Calculated properties

1. rutile GeO2 (P42/mnm, No. 136): r²SCAN (remark: without LO-TO splitting) highest phonon wavenumber at q = 0 (without LO–TO splitting) 855 cm⁻¹; vs experiment: highest zone-centre phonon = 870 cm⁻¹ (rutile, single crystal, nonpolarized backscattering Raman)
2. MnP-type RhAs: r²SCAN solar absorption efficiency of a flat surface 48 %, quasi-static Q_LSPR (−ε_1/ε_2) at 800 nm 0.00, reflectance R at λ = 800 nm 47 %, visible light transmittance of a film 10 nm thick 21 %
3. La2Lu5Ru2Rh2 (I4/mmm, No. 139): r²SCAN E_form -0.57 eV/atom
4. Li2BiInS4 (P2/m, No. 10): r²SCAN magnetic moment 0.00 Bohr magnetons per atom
5. Na2PdBr6 (P-31m, No. 162): r2SCAN+rVV10 atomic volume 27.3 Å^3/atom
6. K2RhInH6 (R3m, No. 160): HSE calculated smallest direct gap 2.45 eV, D_calc 3.21 g/cm³, energy above the lowest-energy combination of other phases 127 meV per atom
7. BaCaTi2O6 (Pmc21, No. 26): r²SCAN ε(0) 133.3
8. CuTe2I (P21/c, No. 14): r2SCAN+rVV10 E_form -0.10 eV/atom
9. Fe2N (P-3m1, No. 164): r2SCAN, from the Fermi surface average plasma frequency 1.98 eV
10. K4PdH4Te (I4/mmm, No. 139): r²SCAN E_form -0.57 eV/atom
11. Pb2SeI2 (P-3m1): r2SCAN+rVV10 ε(0) 33.7
12. ThBe2Ge2 (P-3m1, No. 164): r²SCAN D_calc 7.04 g/cm³, atomisation energy per atom 4.55 eV/atom, DOS at the Fermi level 0.134 per eV per atom
13. Zr2COI2 (P2/c): HSE calculated smallest direct gap 2.12 eV
14. perovskite BaSnO3: r²SCAN ε(0) 18.3; vs experiment: static permittivity = 20 (perovskite, ceramic, 293 K, at 1 MHz)
15. AgBrF4 (I4/mcm, No. 140): r2SCAN+rVV10 pressure coefficient of the mean refractive index 20.30 10⁻³ per GPa, maximum stress-optic coefficient 62.7 per TPa, highest AO figure of merit for longitudinal acoustic waves 40.95 10⁻¹⁵ s³/kg, maximum n⁷p²/(ρv) for Brillouin scattering 1003.1 10⁻⁹ m² s/kg
16. Pd8Pt11Zn5 (P4/mmm, No. 123): r²SCAN E_form -0.30 eV/atom
17. K2Li2ZrTe4 (C2/m, No. 12): r²SCAN E_form -1.22 eV/atom
18. Zn2MoO4(TeO3) (P21, No. 4): r2SCAN with independent particles and HSE06's gap, where absorption reaches 1 per μm photon energy at α = 1 × 10⁴ cm⁻¹ 4.80 eV
19. NaLaSb2 (P4/nmm, No. 129): r2SCAN+rVV10 atomic volume 29.2 Å^3/atom
20. CaHgCl4 (I41/a, No. 88): r2SCAN+rVV10 D_calc 4.22 g/cm³, atomisation energy per atom 3.17 eV/atom
21. LaCu6P2 (P4/mmm, No. 123): PBEsol, Reuss's bound at 300 K B_R (300 K, PBEsol) 111 GPa
22. Rb6ZnS4 (P63mc, No. 186): r2SCAN+rVV10, at 0 K, by one route spontaneous polarization 2.7 μC/cm²
23. paraelectric SbSI (Pnma): HSE calculated VBM–CBM gap 2.20 eV; vs experiment: band gap = 1.89 eV (paraelectric orthorhombic Pnma, single crystal, 300 K, optical absorption spectroscopy)
24. KSnAs (P63mc, No. 186): r²SCAN ε_∞ (r2SCAN) 8.75
25. La4O5Cl2 (R-3m, No. 166): r2SCAN, of the electrons alone, at long wavelengths refractive index anisotropy (Δn) 0.105, index of refraction 1.955
26. LaPt2Au3 (P6/mmm, No. 191): r²SCAN magnetic moment 0.00 Bohr magnetons per atom
27. ScTaS4 (C2): r²SCAN ε(0) 23.1
28. NaCaTaS4 (Pnma, No. 62): HSE calculated VBM–CBM gap 3.58 eV
29. RbTlI6 (Pmn21, No. 31): HSE calculated VBM–CBM gap 2.33 eV
30. Li2YCu2Si2 (P63mc): r²SCAN D_calc 4.36 g/cm³, energy above the lowest-energy combination of other phases 30 meV per atom, atomisation energy per atom 3.94 eV/atom, DOS at the Fermi level 0.27 per eV per atom
31. Sr3GeS4 (R3m): HSE calculated smallest direct gap 1.93 eV
32. BaTaNbO6 (Pc, No. 7): r²SCAN D_calc 6.74 g/cm³, atomisation energy per atom 6.92 eV/atom